DFT results

Calculations on YBO3 (space group Cmcm) with PBEsol ΔSCF, scaled to measurement yield a lowest Ce³⁺ 4f–5d absorption energy of 3.47 eV and a Ce³⁺ 5d–4f emission energy of 3.35 eV.

With PBEsol ΔSCF, scaled to measurement, we obtain for Ca2AlF7 (space group Pnma) a lowest Ce³⁺ 4f–5d absorption energy of 4.38 eV and a Ce³⁺ 5d–4f emission energy of 4.26 eV.

With r2SCAN+U ΔSCF, scaled to measurement, we obtain for Gd3AlO6 (space group Cmc21) a lowest Ce³⁺ 4f–5d absorption energy of 2.97 eV.